Calculated properties

When Cu5Zn8 (I-43m) is measured, the Young's modulus is 186.8 GPa (polycrystal, film, nanoindentation). When Cu5Zn8 in I-43m is calculated with r2SCAN+rVV10, the shear modulus G is 74 GPa and the tensile modulus is 187 GPa.
When orthorhombic Ca2BiVO6 (calcium bismuth vanadium oxide) in Cmc21, #36 is calculated with r2SCAN+rVV10, the shear modulus G is 35 GPa and the tensile modulus is 90 GPa.
We ran DFT (PBEsol) on rhombohedral Zr3C2 (zirconium carbide) in R-3m, #166 and found that its shear modulus G is 81 GPa and its tensile modulus is 205 GPa.
When Cd3ZnTe4 in I-42m is calculated with r2SCAN meta-GGA, the shear modulus G is 16 GPa and the tensile modulus is 43 GPa.
We ran r2SCAN+rVV10 on tetragonal Sc4Ga2N (scandium gallium nitride) in I4/mmm, #139 and found that its shear modulus G is 46 GPa and its tensile modulus is 120 GPa.
We ran r2SCAN meta-GGA on monoclinic Cu2In2TeS3 in C2, #5 and found that its shear modulus G is 26 GPa and its tensile modulus is 68 GPa.
When hexagonal intermetallic Y2Cd in P63/mmc, #194 is calculated with r2SCAN meta-GGA, the shear modulus G is 30 GPa and the tensile modulus is 77 GPa.
When BaMg2O3 in C2/m is calculated with r2SCAN meta-GGA, the shear modulus G is 38 GPa and the tensile modulus is 98 GPa.
When Cs2MnO4 in Pnma is calculated with r2SCAN+U, the shear modulus G is 12 GPa and the tensile modulus is 32 GPa.
We ran r2SCAN meta-GGA on NiIrP in F-43m and found that its shear modulus G is 69 GPa and its tensile modulus is 189 GPa.
We ran r2SCAN meta-GGA on tetragonal Ba2V5O9 (barium vanadium oxide) in P4/mmm, #123 and found that its shear modulus G is 112 GPa and its tensile modulus is 278 GPa.
We ran r2SCAN+rVV10 on La3Mg7In4 in Immm and found that its shear modulus G is 26 GPa and its tensile modulus is 67 GPa.
When monoclinic Mg2Cd2Te3Se in Cm, #8 is calculated with r2SCAN+rVV10, the shear modulus G is 14 GPa and the tensile modulus is 38 GPa.
We ran r2SCAN+rVV10 on BiHg4S2Cl5 in P21 and found that its shear modulus G is 9 GPa and its tensile modulus is 24 GPa.
When hexagonal Ba3Co(CN)3 in P63/m, #176 is calculated with r2SCAN+rVV10, the shear modulus G is 26 GPa and the tensile modulus is 67 GPa.
When tetradymite (Bi2Te2S) is calculated with r2SCAN+rVV10, the shear modulus G is 19 GPa and the tensile modulus is 46 GPa.
When TaIrSi in Pnma is calculated with r2SCAN meta-GGA, the shear modulus G is 139 GPa and the tensile modulus is 358 GPa.
When 1T-SiTe2 in P-3m1 is calculated with r2SCAN+rVV10, the shear modulus G is 12 GPa and the tensile modulus is 32 GPa.
When tetragonal intermetallic Sr2AgAl7 in P4mm, #99 is calculated with r2SCAN meta-GGA, the shear modulus G is 41 GPa and the tensile modulus is 101 GPa.
When tetragonal intermetallic Sm5Ir3 in P4/ncc, #130 is calculated with r2SCAN meta-GGA, the shear modulus G is 25 GPa and the tensile modulus is 69 GPa.
We ran r2SCAN+rVV10 on tetragonal La3Si2 (lanthanum silicide) in P4/mbm, #127 and found that its shear modulus G is 32 GPa and its tensile modulus is 82 GPa.
When tetragonal intermetallic TiCo2Al5 in I4/mmm, #139 is calculated with r2SCAN meta-GGA, the shear modulus G is 100 GPa.
We ran r2SCAN+rVV10 on orthorhombic HgZn3Te4 (mercury zinc telluride) in Pmn21, #31 and found that its shear modulus G is 21 GPa and its tensile modulus is 56 GPa.
When tetragonal La5N4 (lanthanum nitride) in I4/m, #87 is calculated with r2SCAN meta-GGA, the shear modulus G is 53 GPa and the tensile modulus is 131 GPa.
We ran r2SCAN meta-GGA on hexagonal Mo5Ge3C in P63/mcm, #193 and found that its shear modulus G is 99 GPa and its tensile modulus is 258 GPa.
We ran r2SCAN meta-GGA on tetragonal Y5CuTe4 (yttrium copper telluride) in I4/m, #87 and found that its shear modulus G is 34 GPa and its tensile modulus is 86 GPa.
We ran r2SCAN+rVV10 on orthorhombic Hf4Bi3Te (hafnium bismuth telluride) in Pmmn, #59 and found that its shear modulus G is 30 GPa and its tensile modulus is 76 GPa.
When tetragonal Nb3Ge2 (niobium germanide) in P4/mbm, #127 is calculated with r2SCAN meta-GGA, the shear modulus G is 97 GPa and the tensile modulus is 249 GPa.
We ran r2SCAN meta-GGA on monoclinic LiGaGe2Se6 in Cc, #9 and found that its shear modulus G is 13 GPa and its tensile modulus is 34 GPa.
We ran DFT (PBEsol) on cubic intermetallic FeCo7 in Im-3m, #229 and found that its shear modulus G is 53 GPa and its tensile modulus is 149 GPa.
We ran r2SCAN meta-GGA on cubic Y3Ni6Ge2 (yttrium nickel germanide) in Im-3m, #229 and found that its shear modulus G is 68 GPa and its tensile modulus is 173 GPa.
When Rb2Cr2O7 in P-1 is calculated with r2SCAN meta-GGA, the shear modulus G is 6 GPa and the tensile modulus is 17 GPa.